DFT results

crystal  space group  system  method  remark  formation energy [eV per atom]  measured
HfRhCuZn  F-43m  -  GGA-PBEsol  -  -0.4  -
SrLa5Au6  Cmmm  -  MACE-MPA-0 (machine-learned potential)  -  -0.8  -
tetragonal GaS  I4/mcm, no. 140  -  r²SCAN  -  -0.5  GaS (P63/mmc): formation enthalpy = -209.2 kJ/mol (298.15 K)
Hf2Au8Zn  Immm  -  HSE  doubtful: it includes the strain energy of another functional's geometry  -0.3  -
orthorhombic BaAl2O4  Ama2, no. 40  -  SCAN  doubtful: it includes the strain energy of another functional's geometry  -3.4  BaAl2O4 (P63): formation enthalpy = -557.88 kcal/mol (298 K)
monoclinic Rh8CoNi  P2/m, no. 10  -  r²SCAN  doubtful  0.0  -
rhombohedral ordered Mg0.4Hg0.2Zn0.4Se  R3m, no. 160  -  HSE  -  -1.0  -
monoclinic Rh2Pt4In3Sn5  Pm, no. 6  -  vdW-DF2  doubtful: it includes the strain energy of another functional's geometry  -0.2  -
orthorhombic ordered CdS0.6Te0.4  Imm2, no. 44  -  PET-OMat-S (machine-learned potential)  -  -0.5  -
orthorhombic Co2N  Pnnm, no. 58  -  r²SCAN  doubtful: it includes the strain energy of another functional's geometry  0.2  -
rhombohedral ordered Zr0.375Ti0.625N  R-3m, no. 166  -  PET-OMAD-S (machine-learned potential)  -  -1.9  -
orthorhombic Sn3O4  Pbam, no. 55  -  GGA-PBEsol  -  -1.5  -
BeCdSe2  I-42d  -  r²SCAN  -  -0.8  -
monoclinic SrGeV2O8  C2/m, no. 12  -  GGA-PBEsol  -  -2.4  -
orthorhombic Rb3TaS2Se2  Fmm2, no. 42  -  LAK  -  -1.5  -
monoclinic Cs4RuO4  C2/m, no. 12  -  r²SCAN  -  -1.4  -
BaLaAu2Sn2  P-3m1  -  N12  doubtful: it includes the strain energy of another functional's geometry  -0.7  -
orthorhombic ordered Hf0.5Zr0.5Zn2  Immm, no. 71  -  HSE  doubtful: it includes the strain energy of another functional's geometry  -0.3  -
orthorhombic La3Al4  Immm, no. 71  -  r2SCAN+SOC  -  -0.5  -
trigonal Sr3Pd4Bi2Sb2  P-3m1, no. 164  -  r²SCAN  -  -0.8  -
Ba3Sr3Ge2O2  R-3m  -  GGA-PBEsol  -  -1.4  -
orthorhombic ordered In2SSe0.5Te1.5  Imm2, no. 44  -  r²SCAN  -  -0.3  -
SrMg2InGe  I4mm  -  HSE  doubtful: it includes the strain energy of another functional's geometry  -0.4  -
monoclinic ordered CdGeAs0.75P1.25  Cm, no. 8  -  GGA-PBEsol  -  0.0  -
cubic Y2MnS4  Fd-3m, no. 227  -  GGA-PBEsol  -  -1.7  -
orthorhombic Pt2Al  Pnma, no. 62  -  mBEEF  -  -1.0  Pt2Al (Pmma): formation enthalpy = -264 kJ/mol (quoted from the de Boer 1988 and Pretorius 1991 compilations)
Ta4Ti3C7  R3m  -  r²SCAN  -  -0.9  -
monoclinic ZrW2MoSe5S3  Pm, no. 6  -  rev-vdW-DF2  -  -0.8  -
CaIn2Te2S2  C2  -  PET-MAD-S 1.6+D3(BJ) (machine-learned potential)  -  -1.0  -
rhombohedral InSbGeTe4  R3m, no. 160  sheet, 1 layer  optPBE-vdW  -  -0.1  -
tetragonal Rb2NiBr5  I4mm, no. 107  -  GGA-PBEsol  -  -1.2  -
LaScAgGa  F-43m  -  GGA-PBEsol  -  -0.4  -